First-principles data

## AgP₂BiSe₆, atomically thin sheet, strained +3% along both in-plane axes
revPBE+D3(BJ) results
ionization potential (IP): 5.6 eV

## 1T-hafnium(IV) selenide in P-3m1, No. 164, shear strain of +4.5% between the [11-20] and [0001] directions
PBE+D3(BJ) results
lowest optical phonon frequency at Γ (imaginary shown as negative): 92.07 1/cm

## tetragonal ordered Sc₀.₅In₀.₅N in P4/mmm, No. 123, -0.75% strain applied along the [001] axis
PET-OMat-S+D3(BJ) (machine-learned potential) results
remark: without LO-TO splitting
ω_max(Γ): 536 1/cm

## tetragonal ordered BaZr₀.₅Ti₀.₅O₃ in P4/mmm, No. 123, +1% (100) biaxial strain
PBE+U results
remark: doubtful
electron band mass: 0.80 m_0

## tetragonal CrZrN₂ in P4/mmm, No. 123, +1.5% (001) biaxial strain
DFT-PBEsol results
out-of-plane strain ε_⊥ for the (001) orientation: -0.479 %

## hexagonal perovskite NiIr₂Ba₃O₉
DFT-r2SCAN results
largest local magnetic moment (spin contribution): 1.730 μ_B

## orthorhombic Mn₂ScLiO₄ in Pmmm, No. 47
DFT-HSE06 results
largest local magnetic moment (spin contribution): 3.430 μ_B

## trigonal ordered Mg₀.₅Zn₀.₅O in P3m1, No. 156, +1.5% (0001) biaxial strain
HSE06@PBE results
calculated min. direct gap: 3.571 eV
experiment: Mg0.5Zn0.5O (alloy, P63mc): band gap = 4.5 eV (film)

## Bi2ScAlO6 in P4/mmm, at 8 GPa
DFT-r2SCAN results
cell length a: 3.881 Å
length of lattice vector c: 7.623 Å
ρ_calc: 8.475 g/cc
average distance from each atom to its closest neighbor: 2.039 Å
shortest center-to-vertex distance in the Bi coordination polyhedron: 2.674 Å
maximum distance from Bi to its first-shell neighbors: 2.766 Å

## trigonal NbTiHfN₃ in P3m1, No. 156, -2.4% equibiaxial strain in (0001), other strain components zero
DFT-PBE results
calculated band-gap energy: 0.0 eV

## trigonal Al₂GaAsSb₂ in P3m1, No. 156
DFT-PBE results
remark: doubtful: the gap is so narrow that the bands may be crossed or inverted
calculated band-gap energy: 0.1 eV

## tetragonal BiInCu₂Au₂ in I4mm, No. 107
DFT-r2SCAN results
formation energy: 0.0 eV atom⁻¹

## In3PAs2 in C2, C2 order with 56% unlike pairs
PET-OMAD-S+D3(BJ) (machine-learned potential) results
formation energy: -0.1 eV atom⁻¹

## trigonal Ga₃NP₂ in P3m1, No. 156
DFT-PBEsol results
lowest optical phonon frequency at Γ (imaginary shown as negative): 69.74 1/cm

## hexagonal molybdenum mononitride (MoN) in P-62m, No. 189, in the TaN lattice
PBE+SOC results
DOS near E_F (about ±0.2 eV): 1.009 states/eV per atom

## rhombohedral Al₇Zn₃Eu in R-3c, No. 167
PBE+U results
cell length a: 8.211 Å
length of lattice vector c: 20.79 Å